DFT results

LaPd in Pnma
functional: PBEsol
density of states within about 0.2 eV of the Fermi level: 0.719 states/eV per atom
shear modulus (Hill average): 19.76 GPa
Young's modulus (Hill average): 54.62 GPa
Poisson's ratio (Hill average): 0.382
longitudinal speed of sound in a polycrystal: 3.524 km/s
transverse speed of sound in a polycrystal: 1.541 km/s

MgAu2Ga in P63/mmc, +1% biaxial strain in the (11-20) plane
functional: r2SCAN
volume: 18 Å³ per atom
experiment: unstrained MgAu2Ga (P63/mmc): volume 17.91 Å³/atom (297 K, diffraction)